Simulation summary

When trigonal Al$_{3}$Ga$_{3}$PAs$_{5}$ in P3m1 (at the lattice parameters of In$_{3}$Al$_{3}$PAs$_{5}$) is calculated with DFT (PBEsol), the hole mass (harmonic mean over directions) is 0.092 m_e.

We ran SCAN on MoTiS4 in P-3m1 (remark: doubtful: it includes the strain energy of another functional's geometry) and found that its formation energy is -1.12 eV per atom.

We ran DFT (PBEsol) on InGa7P5As3 in Cm and found that its calculated band gap is 0.75 eV.

When MoReS4 in P-6m2 is calculated with r2SCAN meta-GGA (remark: doubtful: it includes the strain energy of another functional's geometry), the formation energy is -0.66 eV per atom.

When tetragonal ordered In$_{0.25}$Ga$_{0.25}$Al$_{0.5}$N in I$\bar{4}$ (+2.4% [100] uniaxial strain, lateral dimensions fixed) is calculated with DFT-LDA, the lowest optical phonon at the zone centre (negative if imaginary) is 179.0 cm⁻¹, the mean electronic relative permittivity is 5.606 and the long-wavelength refractive index (mean over directions) is 2.368.

We ran r2SCAN meta-GGA on monoclinic Ni$_{2}$PdPtSi$_{4}$ in Pm (+2.25% [010] uniaxial strain, lateral dimensions fixed) and found that its density of states within about 0.2 eV of the Fermi level is 0.224 states/eV per atom.

When cubic Co$_{2}$SiO$_{4}$ in Fd$\bar{3}$m is calculated with rigid-ion Morse (force field), the volume is 9.7 Å³ per atom. When Co2SiO4 (Pnma) is measured, the volume is 10.54 Å³/atom (diffraction).

We ran PBE+D3(BJ) on trigonal ordered Sn$_{0.5}$Ge$_{0.5}$S$_{0.5}$Se$_{1.5}$ in P3m1 (+2% strain applied along the [1$\bar{1}$00] axis) and found that its volume is 23.3 Å³ per atom.

We ran DFT (PBE) on tetragonal Ni$_{4}$Ta$_{4}$Si$_{7}$ in I4/mmm and found that its largest spin moment on one atom is 0.000 μB.

We ran DFT-LDA on monoclinic GeSi$_{11}$ in Cm (biaxially strained by -2.4% in the (001) plane, cell otherwise fixed) and found that its energy relative to the unstrained cell is 17.27 meV/atom and its mean in-plane stress, positive in tension is -6.141 GPa.

We ran DFT (PBE) on orthorhombic NbVO$_{4}$ in Pmma (+3% strain applied along the [010] axis) and found that its lattice constant a is 6.224 Å, its lattice constant b is 4.091 Å, its lattice constant c is 8.511 Å, its density is 3.185 g/cm³, its mean distance to the nearest neighbour is 1.875 Å and its shortest distance from V to its first shell of neighbours is 1.786 Å.

When rhombohedral PtCdF$_{6}$ in R$\bar{3}$m is calculated with DFT (PBEsol) (remark: doubtful), the hole mass (harmonic mean over directions) is 5.162 m_e.

When kesterite SnZnCu$_{2}$Se$_{4}$ ((001) plane strained biaxially by -1%) is calculated with PET-OMat-S+D3(BJ) (machine-learned potential), the volume is 22.7 Å³ per atom. In the lab, unstrained SnZnCu2Se4 (I-42m) shows a volume of 22.93 Å³/atom (diffraction).

When orthorhombic ordered SnCdSe$_{0.5}$Te$_{1.5}$ in Pmm2 (+2.4% strain applied along the [001] axis) is calculated with rev-vdW-DF2, the lattice constant a is 4.274 Å, the lattice constant b is 12.31 Å, the lattice constant c is 4.443 Å, the density is 6.565 g/cm³, the mean distance to the nearest neighbour is 2.996 Å and the shortest distance from Sn to its first shell of neighbours is 2.883 Å.

We ran SevenNet-l3i5 (machine-learned potential) on monoclinic NaO$_{3}$Cl in P2$_{1}$/m (remark: doubtful: it relaxed to a cell whose proportions differ from the given one's by over 8%) and found that its lowest optical phonon at the zone centre (negative if imaginary) is 41.98 cm⁻¹.

When rock salt HfC in Fm$\bar{3}$m ((110) plane strained biaxially by +3%) is calculated with PBE+SOC, the density of states within about 0.2 eV of the Fermi level is 0.138 states/eV per atom.

We ran DFT (PBEsol) on tetragonal NbRuSr$_{2}$O$_{6}$ in P4/mmm and found that its magnetic moment is 0.07 μB per atom.

We ran GFN1-xTB (tight binding) on Mo3ReS8 in P-6m2 (at 1.5 GPa) (remark: doubtful: it relaxed to a cell whose proportions differ from the given one's by over 8%) and found that its volume is 17.3 Å³ per atom.

We ran PET-OMat-S (machine-learned potential) on tetragonal Al$_{2}$BaTe$_{4}$ in I422 (remark: without LO-TO splitting) and found that its highest zone-center phonon is 341 cm⁻¹.

When orthorhombic CaNaAsO$_{4}$ in Pnma ((001) plane strained biaxially by +3%) is calculated with B3LYP, the calculated smallest direct gap is 5.617 eV.

We ran MACE-MPA-0 (machine-learned potential) on Ge3N4 in I-43d and found that its formation energy is -0.03 eV per atom. Measurements on Ge3N4 (phase not stated) find a formation enthalpy of -61.9 kJ/mol, or -0.0917 eV/atom (298 K).

When orthorhombic SnCdO$_{3}$ in Pca2$_{1}$ is calculated with MACE-MPA-0 (machine-learned potential), the bulk modulus is 141 GPa. In the lab, SnCdO3 (phase not stated) shows a bulk modulus of 185 GPa.

When LiScSe2 in Imma is calculated with DFT (PBEsol), the volume is 19.8 Å³ per atom.

We ran LAK on hexagonal Cu$_{3}$Au in P$\bar{6}$m2 (remark: doubtful: it includes the strain energy of another functional's geometry) and found that its formation energy is 0.11 eV per atom. When Cu3Au (Pm-3m) is measured, the formation enthalpy is -29 kJ/mol, or -0.074 eV/atom (320 K).